Benchmark for fcc Co

Lattice constant a: calculated: LDA 3.423 Å; PBEsol 3.464 Å; r2SCAN 3.512 Å; PBE 3.518 Å | lab: 3.544 Å (β, fcc, 298 K); 3.548 Å (β (fcc), 298 K); 3.54 Å
C44: calculated: PBEsol 165.7 GPa; r2SCAN 168.1 GPa; PET-OMat-S (machine-learned potential) 144.3 GPa; LAK 157 GPa; LDA 181.2 GPa; RPBE 131.9 GPa; vdW-DF-cx 160.1 GPa; revPBE 136.1 GPa; vdW-DF 120.5 GPa; optB88-vdW 142 GPa; WC 162.1 GPa; r²SCAN+rVV10 177 GPa; optB86b-vdW 154.3 GPa; PBE 144.5 GPa | lab: 92 GPa (298 K)
Density: calculated: PBEsol 9.415 g/cm³; OFR2 9.31 g/cm³; LDA 9.733 g/cm³; r2SCAN 9.03 g/cm³; r²SCAN+rVV10 9.12 g/cm³; PBE 8.989 g/cm³ | lab: 8.8 g/cm³ (fcc, 298 K); 8.72 g/cm³ (beta, fcc, x-ray); 8.7 g/cm³ (β, 293 K); 8.79 g/cm³ (cubic, X-ray)